Calculated properties

ScTaMo$_4$ (F$\bar{4}$3m), Hf-on-Sc substitution, 1 out of 4 by DFT (PBE) → density of states within about 0.4 eV of the Fermi level 0.578 states/eV per atom
Si$_2$GeC (P$\bar{4}$m2) by DFT-LDA → density of states within about 0.4 eV of the Fermi level 0.162 states/eV per atom
TiWAlC (P$\bar{3}$m1), neutral C self-interstitial, 32-atom simulation cell by DFT-LDA → density of states within about 0.4 eV of the Fermi level 0.380 states/eV per atom
niobium diselenide, neutral missing Nb atom in a sheet, +2.4% in-plane biaxial strain, 36-atom supercell by DFT (PBE) (remark: doubtful) → density of states within about 0.4 eV of the Fermi level 0.705 states/eV per atom
La3In4Ga (I4/mcm) by DFT (PBEsol) → density of states within about 0.4 eV of the Fermi level 0.687 states/eV per atom
AuCuSn$_2$ (P$\bar{6}$m2), neutral Au-on-Sn antisite (next to 3 Au and 3 Cu), 32-atom simulation cell by DFT (PBEsol) → density of states within about 0.4 eV of the Fermi level 0.342 states/eV per atom
PaPt3 (P63/mmc), Hf substituting for Pa, 1 in 6 by optB88-vdW → density of states within about 0.4 eV of the Fermi level 0.535 states/eV per atom
MoAl$_5$ (R$\bar{3}$c) by SCAN → density of states within about 0.4 eV of the Fermi level 0.250 states/eV per atom
cubic palladium diselenide, P-on-Se substitution, 1 out of 16 by rVV10 → density of states within about 0.4 eV of the Fermi level 0.571 states/eV per atom
As$_4$SeS (P3m1), I-on-Se substitution (site 2 of 2), 1 out of 6 by DFT (PBEsol) (remark: doubtful) → density of states within about 0.4 eV of the Fermi level 0.339 states/eV per atom
manganese aluminum boride MAB phase (Cmmm) by DFT (PBE) → density of states within about 0.4 eV of the Fermi level 0.571 states/eV per atom, spin polarisation near the Fermi level 21.92 %, largest spin moment on one atom 0.387 μB [experiment: ordered moment 0.71 μB (for Mn, at 1.6 K, by neutron diffraction)]
InGa$_6$As$_2$Sb$_5$ (R3m), Se-on-Sb substitution (site 2 of 5), dopant: Se, 5% by vdW-DF-cx → density of states within about 0.4 eV of the Fermi level 0.078 states/eV per atom